Task: estimate the HSE06 result for Lu2ZnC [#194] (cell parameters taken from Sc2ZnC).
Answer: DOS within ~0.2 eV of E_F 0.461 states/eV per atom

Q: What does PBEsol give for BiTaO4 [#88]?
A: The V/N is 13.2 Å³ per atom.
In the lab, BiTaO4 (Pnna) shows a volume of 13.72 Å³/atom (diffraction).

Task: estimate the HSE12 result for Sc8Si5C [#82].
Answer: DOS within ~0.4 eV of E_F 0.255 states/eV per atom

Q: What does r2SCAN give for RbLiZnS2 [#15] (+4.5% (100) biaxial strain)?
A: The energy difference ΔE with respect to the unstrained lattice is 16.25 meV/atom and the half-trace of the in-plane stress tensor (compression negative) is 2.478 GPa.

Q: What does r2SCAN give for Sc5GaN6 [#10]?
A: The mean distance d_avg of the 6 nearest atoms from the Ga site is 2.205 Å.

Q: What does r2SCAN give for Ga3N2P [#119]?
A: The unit cell dimension a is 3.428 Å, the length of lattice vector c is 14.25 Å, the D_calc is 5.319 g/cm^3 and the average distance from each atom to its closest neighbor is 2.046 Å.

Task: estimate the rSCAN result for VMnAl2 [#216] (remark: doubtful).
Answer: conduction-band effective mass 0.52 m_e

Task: estimate the rSCAN result for GaAlAsSb [Pmm2] (-2.4% biaxial strain in the (001) plane).
Answer: V/N 25.2 Å³ per atom

Q: What does HSE06 give for ordered In0.5Al0.5As0.5Sb0.5 [#17]?
A: The V/N is 28.7 Å³ per atom.

Q: What does r2SCAN give for Ti3Zn2Sn [#123] (cell parameters taken from Ti3Zn2Ga)?
A: The lowest optical phonon frequency at Γ (imaginary shown as negative) is 97.29 cm^-1.

Task: estimate the r2SCAN result for Ti2O [#58] (cell parameters taken from Zr2O).
Answer: average distance from each atom to its closest neighbor 2.189 Å and mean distance d_avg of the 3 nearest atoms from the Ti site 2.269 Å

Task: estimate the r2SCAN result for AlN [F-43m] (+1.5% uniaxial strain along [001]).
Answer: D_calc 3.253 g/cm^3, average distance from each atom to its closest neighbor 1.894 Å, shortest Al–X distance (X in the first shell) 1.894 Å, distance from Al to its farthest first-shell neighbor 1.894 Å and strain averaged over the two transverse directions -0.503 %
In the lab, unstrained AlN (phase not stated) shows a density of 3.26 g/cm³ (298 K, hexagonal).

Q: What does PBEsol give for YHfSb [#129]?
A: The elastic stiffness coefficient c33 is 172.8 GPa, the elastic stiffness coefficient c44 is 46.43 GPa, the Drude plasma energy ħω_p averaged over directions is 3.429 eV, the unscreened plasma energy in the basal plane is 3.928 eV, the ħω_p,c is 2.101 eV and the directionally averaged resistivity–mean free path product is 15.81 10⁻¹⁶ Ω m².

Task: estimate the HISS result for RuNbCN [#38].
Answer: calculated band-gap energy 0.00 eV

Q: What does r2SCAN give for wurtzite CdS [#186] (+1.5% shear deformation between [0001] and [1-100])?
A: The average distance from each atom to its closest neighbor is 2.546 Å, the shortest Cd–X distance (X in the first shell) is 2.546 Å and the distance from Cd to its farthest first-shell neighbor is 2.553 Å.

Q: What does PBEsol give for Na2CuAg3Cl6 [#5] (-3.6% (100) biaxial strain) (remark: doubtful)?
A: The V/N is 24.6 Å³ per atom.

Task: estimate the r2SCAN result for W5Ag [Cmmm] (+1% biaxial strain in the (001) plane).
Answer: V/N 16.4 Å³ per atom

Task: estimate the PBEsol result for ScZnInO4 [Imma].
Answer: V/N 12.2 Å³ per atom

Task: estimate the r2SCAN result for Li3PTeSe3 [Cm] (+0.75% biaxial strain in the (100) plane).
Answer: V/N 24.8 Å³ per atom

Task: estimate the HISS+SOC result for BaAgSi3 [#107].
Answer: calculated band-gap energy 0.00 eV

Q: What does r2SCAN give for wurtzite CdO (-1% strain applied along the [1-100] axis)?
A: The V/N is 16.5 Å³ per atom.
Measurements on unstrained CdO (Fm-3m) find a volume of 12.94 Å³/atom (diffraction).

Task: estimate the optB88-vdW result for Ta7Mo [#123].
Answer: V/N 17.8 Å³ per atom

Q: What does BEEF-vdW give for Ti4Fe [#87] (-0.8% (001) biaxial strain)?
A: The DOS within ~0.2 eV of E_F is 1.352 states/eV per atom, the energy difference ΔE with respect to the unstrained lattice is 1.954 meV/atom and the half-trace of the in-plane stress tensor (compression negative) is -1.923 GPa.

Q: What does MACE-MPA-0 (machine-learned potential) give for phenacite-type Ge3N4 (+3.6% shear deformation between [1-100] and [11-20])?
A: The energy difference ΔE with respect to the unstrained lattice is 2.581 meV/atom and the σ_shear is 1.965 GPa.

Task: estimate the HSE06 result for TiAgCl6 [#2] (remark: doubtful: it relaxed to a cell whose proportions differ from the given one's by over 8%).
Answer: harmonic mean of the directional hole effective masses 2.070 m_e and largest on-site spin moment 0.369 μB

Task: estimate the rVV10 result for SrPb3O4 [#6].
Answer: V/N 18.7 Å³ per atom

Task: estimate the HSE06 result for Mg2CdBN3 [#194] (cell parameters taken from Mg2ZnBN3).
Answer: calculated band-gap energy 0.50 eV

Task: estimate the HSE06 result for Cs2FeCdC6N6 [#225] (at 2 GPa).
Answer: unit cell dimension a 10.65 Å, D_calc 3.246 g/cm^3, average distance from each atom to its closest neighbor 1.607 Å, shortest N–X distance (X in the first shell) 1.165 Å, distance from N to its farthest first-shell neighbor 1.165 Å and relative volume change -3.593 %

Q: What does rVV10 give for CuCdI3 [#12]?
A: The compression modulus is 23 GPa.

Task: estimate the PET-MAD-S 1.6 (machine-learned potential) result for W4STe7 [P3m1] (remark: doubtful: it includes the strain energy of another functional's geometry).
Answer: ΔH_f -0.14 eV per atom

Q: What does SevenNet-0 (machine-learned potential) give for Mg2ZnBN3 [#194]?
A: The elastic stiffness coefficient c44 is 31.54 GPa, the ν_VRH is 0.332, the longitudinal sound velocity v_l (polycrystalline) is 7.090 km/s, the shear sound speed (polycrystalline) is 3.558 km/s and the Debye temperature derived from elastic moduli is 512.9 K.

Task: estimate the r2SCAN result for Na3SbS4 [#217].
Answer: ΔH_f -0.95 eV per atom